Compound; Space group; Case; Method; Calculated VBM–CBM gap [eV]; lab value
Cr3Cu; Pm-3n; -; hybrid DFT (HSE06); 0.00; -
orthorhombic SnSeS; I2_12_12_1; 1/1 SL; hybrid DFT (HSE06); 2.71; SnSeS (alloy, P-3m1): band gap 1.59 eV (nanostructure, diffuse reflectance)
hexagonal Al3OsHf2; P6_3/mmc; -; optB88-vdW; 0.00; -
SnAt2; -; sheet, two layers, turned 180°, At over Sn; DFT (r2SCAN); 1.66; -
In2SeS; -; sheet; HSE06@PBE; 2.45; -
SrC2; C2/m; -; DFT (r2SCAN); 2.77; -
orthorhombic AlAuPt; Cmmm; 1/1 SL; r2SCAN+SOC; 0.00; -
orthorhombic Rh3RuZr2Hf2; Amm2; 1/1 SL; hybrid DFT (HSE06); 0.00; -